* Ba2LaAsO6 (C2/m), at the lattice parameters of Ba2LaSbO6: WC calculated smallest direct gap 2.567 eV
* InAl3P2As2 (Pmm2), +1.6% uniaxial strain along [100]: r2SCAN calculated smallest direct gap 1.748 eV
* HZO (P-4m2), -1% strain applied along the [001] axis: HSE06@PBE calculated smallest direct gap 6.320 eV
* tungsten sulfoselenide (P-6m2), -2.25% strain applied along the [11-20] axis: GFN1-xTB (tight binding) calculated smallest direct gap 1.940 eV [measured: WSeS (alloy, P63/mmc): optical gap 1.77 eV (1 layer, micro-photoluminescence peak)]